{"formula": "CuCoNi2", "sg": "F-43m", "xc": "PET-OMat-S (machine-learned potential)", "lowest zone-centre optic mode frequency (negative when imaginary) [cm⁻¹]": 189.8}
{"formula": "K₂TiMoO₆", "sg": "P4/mmm, tetragonal", "case": "in the unit cell of K₂ZrMoO₆", "xc": "r²SCAN", "near-Fermi-level density of states (DOS, window half-width ≈ 0.2 eV) [states/eV per atom]": 0.095}
{"formula": "Ge₂ZrSiO₆", "sg": "Pmm2, orthorhombic", "xc": "GGA-PBE", "electron effective mass [m₀]": 0.38}
{"formula": "LaAgSeTe", "sg": "R3m, rhombohedral", "xc": "PET-MAD-S 1.6+D3(BJ) (machine-learned potential)", "remark": "doubtful: it relaxed to a cell whose proportions differ from the given one's by over 8%", "atomic volume [Å³ per atom]": 28.1}
{"formula": "In₂GaAs₃", "sg": "Cm, monoclinic", "case": "Imm2-ordered", "xc": "PET-OMat-S (machine-learned potential)", "atomic volume [Å³ per atom]": 27.6}
{"formula": "InGa₃Al₂P₆", "sg": "R3, rhombohedral", "case": "+0.5% uniaxial deformation along [11̄00]", "xc": "GGA-PBEsol", "strain averaged over the two transverse directions [%]": -0.121}
{"formula": "BaAlBO₃F₂", "sg": "P6̄2c, hexagonal", "case": "-1.5% uniaxial deformation along [0001]", "xc": "r²SCAN", "remark": "doubtful", "hole conductivity effective mass (directional harmonic mean) [m₀]": 5.513}
{"formula": "TaMnAl₁₀", "sg": "P312, trigonal", "xc": "PET-OMat-S (machine-learned potential)", "atomic volume [Å³ per atom]": 15.4}
{"formula": "WSSe", "sg": "R3m, rhombohedral", "case": "P = 2 GPa", "xc": "PBE+D3(BJ)", "calculated VBM–CBM gap [eV]": 0.72, "experimental value": "WSSe (R3m): optical gap 1.77 eV (film, 1 layer, 295 K, micro-photoluminescence peak)"}
{"formula": "AlSi₂TaO₈", "sg": "I4̄m2, tetragonal", "case": "in the unit cell of ScSi₂TaO₈", "xc": "HSEsol", "calculated VBM–CBM gap [eV]": 5.35}
{"formula": "Sr₂NbTiO₆", "sg": "P4/mmm, tetragonal", "xc": "LDA", "ρ_calc [g/cm³]": 5.636, "⟨d_NN⟩ [Å]": 2.105, "lattice constant a [Å]": 3.932, "c-axis length [Å]": 7.852, "mean distance between the niobium site and the 6 closest atoms [Å]": 1.970}
{"formula": "Pb3ZnSSe3", "sg": "R3m", "xc": "PBEsol0", "calculated min. direct gap [eV]": 2.630}
{"formula": "Cu3Au-type LiAu₃", "xc": "WC", "near-Fermi-level density of states (DOS, window half-width ≈ 0.2 eV) [states/eV per atom]": 0.292, "average v_F [10⁵ m/s]": 7.464}
{"formula": "Na₄BaS₂Br₂", "sg": "P4/mmm, tetragonal", "case": "in the unit cell of Na₄BaS₂I₂", "xc": "HSE06@PBE", "calculated VBM–CBM gap [eV]": 2.98}
{"formula": "LuAgAs₄O₁₂", "sg": "P1̄, triclinic", "xc": "vdW-DF-C09", "remark": "doubtful", "hole conductivity effective mass (directional harmonic mean) [m₀]": 2.145}
{"formula": "B2 CoFe", "sg": "Pm3̄m, cubic", "xc": "r²SCAN", "near-Fermi-level density of states (DOS, window half-width ≈ 0.2 eV) [states/eV per atom]": 0.377, "average v_F [10⁵ m/s]": 6.255, "spin polarization near the Fermi level [%]": -32.29, "maximum local spin moment [μ_B]": 2.992, "experimental value": "ordered moment 3.05 μB (ordered CsCl type, for Fe, approximate)"}